FeSi-type RuSi (P213), +1.5% biaxial strain in the (110) plane / GGA-PBEsol (remark: doubtful: the gap is so narrow that the bands may be crossed or inverted) / computed smallest direct gap 0.286 eV [experiment: unstrained RuSi (P213): band gap = 0.26 eV (electrical transport)]
ZrSiO4 (zirconium silicate) (Imm2, no. 44) / GGA-PBE / computed smallest direct gap 4.971 eV
ZrTi3O8 (P2/m) / HSE03 / computed smallest direct gap 3.261 eV
In4Te2SeS (P3m1), -1.5% biaxial strain in the (0001) plane / r²SCAN / computed smallest direct gap 0.822 eV
CuGaHfTiO6 (R3), on the lattice of CuAlHfTiO6 / r²SCAN / computed smallest direct gap 1.253 eV
Ge3Si5 (Cm, no. 8), at 2 GPa / GGA-PBE / computed smallest direct gap 0.530 eV
cubic strontium magnesium tungstate, (001) in-plane biaxial strain of +2.4% / HSE06@PBE / computed smallest direct gap 4.607 eV [experiment: unstrained Sr2MgWO6 (I4/m): optical gap = 3.6 eV (onset of absorption, approximate)]
barium lead tin oxide (BaPbSn2O6) (Amm2, no. 38), (001) in-plane biaxial strain of -0.8% / vdW-DF-C09 / computed smallest direct gap 1.179 eV
titanium tin sulfide (TiSnS4) (Imma, no. 74) / HSE / computed smallest direct gap 0.572 eV
Sn2GeSiO8 (Pmmm, no. 47), (100) in-plane biaxial strain of +2% / rSCAN / computed smallest direct gap 1.840 eV
WMoSe2Te2 (P-6m2, no. 187) / PBE+D3(BJ) / computed smallest direct gap 0.548 eV
hafnium zirconium oxide (HfZr3O8) (Pmm2, no. 25), under biaxial strain of +1.6% in the (100) plane, other dimensions fixed / r²SCAN / computed smallest direct gap 4.692 eV
Cu2O (Pn-3m) / HSE / computed smallest direct gap 2.097 eV [experiment: band gap = 2.17 eV (cuprite)]
chalcopyrite CuInSe2 (I-42d), +2.25% shear strain between [100] and [001] / r²SCAN (remark: doubtful: the gap is so narrow that the bands may be crossed or inverted) / computed smallest direct gap 0.017 eV [experiment: unstrained CuInSe2 (chalcopyrite, I-42d): band gap = 1.0 eV (298 K)]
Ba2LaNbO6 (Fm-3m) / HSE06@PBE / computed smallest direct gap 4.875 eV
GeBi3SbTe7 (P3m1, no. 156), at 4 GPa / HSE (remark: doubtful: the step to a band edge, which was taken from another method's bands, may not hold here) / computed smallest direct gap 0.393 eV
scandium lutetium aluminum oxide (ScLuAl2O6) (I-42m, no. 121) / GGA-PBEsol / computed smallest direct gap 2.995 eV
LuAgNF (R3m, no. 160) / HSE06@PBE / computed smallest direct gap 2.128 eV
rhombohedral BiAlO3 (R3c) / GGA-PBEsol / computed smallest direct gap 2.925 eV
Be2Zn2S3Se (P3m1, no. 156) / LDA / computed smallest direct gap 2.213 eV
GeZr2TiO8 (Pmm2, no. 25) / GGA-PBE / computed smallest direct gap 2.158 eV
SnSi3O8 (P3, no. 143) / HSE / computed smallest direct gap 5.437 eV
rhombohedral lithium niobate (R3c, no. 161), uniaxially strained by -3% along [11-20], zero transverse strain / PBE0@PBE / computed smallest direct gap 6.149 eV [experiment: unstrained LiNbO3 (R3c): smallest direct gap = 3.9 eV (single crystal, 298 K, direct transition)]
MgS (magnesium sulfide) (Fm-3m, no. 225), using the MgSe cell parameters / GW (G₀W₀@PBE) / computed smallest direct gap 3.797 eV